Sr3Sb4S9 (Pna21): calculated and measured properties

Volume
- calculated, r2SCAN+rVV10: 25.04 Å³/atom
- experiment: 25.43 Å³/atom (diffraction)